First-principles data

SiO$_{2}$ (I4$_{1}$/amd, tetragonal) by PBEsol -> volume 9 Å³/atom [experiment: SiO2 (P3221): volume 12.58 Å³/atom (298 K, diffraction)]
SbNO (I212121) by r2SCAN+D3(BJ) -> theoretical band gap 1.5 eV
PbSi$_{7}$C$_{2}$Ge$_{6}$ (Imm2, orthorhombic), under uniaxial strain of -0.8% in the [001] direction by PBEsol -> density of states within about 0.4 eV of the Fermi level 0.244 states/eV per atom, energy relative to the unstrained cell 0.325 meV/atom, uniaxial stress, positive in tension -0.698 GPa
Li2PbS3 (Imm2), on the lattice of Li2SnS3 by RS-DDH -> theoretical band gap 2.2 eV
Sr$_{4}$AsP$_{11}$ (P1, triclinic) by optB88-vdW -> theoretical band gap 1.3 eV
CdP$_{2}$ (Pna2$_{1}$, orthorhombic), under uniaxial strain of -1.5% in the [010] direction by GW (G0W0@PBE) -> theoretical band gap 2.0 eV [experiment: unstrained CdP2 (phase not stated): band gap 1.93 eV (approximate)]
Mg$_{3}$Pd$_{4}$Al$_{2}$ (P$\bar{3}$m1, trigonal) by PBEsol -> volume 15 Å³/atom
La$_{2}$Co$_{2}$O$_{3}$S$_{2}$ (I4/mmm, tetragonal) by HSE06 (remark: not the ground state) -> formation energy -2.3 eV/atom
AlN (F-43m), +1.5% uniaxial strain along [001] by PBEsol -> volume 11 Å³/atom [experiment: unstrained AlN (P63mc): volume 10.43 Å³/atom (diffraction)]
Ir$_{2}$SbAsSe$_{2}$ (P2$_{1}$, monoclinic), under uniaxial strain of -2.25% in the [001] direction by r2SCAN+D3(BJ)-ATM -> mean electronic relative permittivity 15.66, long-wavelength refractive index (mean over directions) 3.958
AgHfPd$_{2}$ (P4/mmm, tetragonal) by HSE06 -> formation energy -0.7 eV/atom
SrV$_{2}$O$_{6}$ (C2/m, monoclinic), under an applied pressure of 2 GPa by PBEsol -> static dielectric constant 25
ilmenite-type ZnTiO$_{3}$, under uniaxial strain of +1.5% in the [0001] direction by HSE06 -> theoretical smallest direct gap 4.781 eV [experiment: unstrained ZnTiO3 (R-3): band gap 3.06 eV]
FrBiCl$_{6}$ (R$\bar{3}$, rhombohedral) by PET-MAD-S 1.6 (machine-learned potential) -> lowest optical phonon at the zone centre (negative if imaginary) 50.43 cm⁻¹
Sc$_{2}$YAlN$_{4}$ (P4mm, tetragonal) by MACE-MPA-0 (machine-learned potential) (remark: without LO-TO splitting) -> highest zone-center phonon 718 cm-1
Sr$_{2}$PtZnN (P4/mmm, tetragonal) by rev-vdW-DF2 -> density of states within about 0.2 eV of the Fermi level 0.651 states/eV per atom
Hg3NI3 (Pm) by PET-OMAD-S (machine-learned potential) -> bulk modulus 26 GPa
InGaCdO$_{4}$ (R3m, rhombohedral), at the lattice parameters of InGaZnO$_{4}$ by evGW0@r2SCAN -> theoretical band gap 2.7 eV
Ta$_{4}$SnC$_{2}$P (P$\bar{6}$m2, hexagonal) by optB88-vdW -> volume 15 Å³/atom
Nb$_{3}$Pd (Cmmm, orthorhombic) by r2SCAN -> electron-phonon coupling constant λ 0.614, electrons' mean free path at 300 K 4.767 nm
TaZnAl$_{2}$ (I$\bar{4}$m2, tetragonal) by LDA+SOC -> volume 15 Å³/atom
LiICl$_{2}$ (P6$_{3}$/mmc, hexagonal) by r2SCAN (remark: without LO-TO splitting) -> highest zone-center phonon 298 cm-1
V$_{2}$Fe (Fddd, orthorhombic) by PET-OMat-S (machine-learned potential) (remark: without LO-TO splitting) -> highest zone-center phonon 312 cm-1
RbKAuAs (Ama2) by r2SCAN -> electron effective mass 0.37 m_e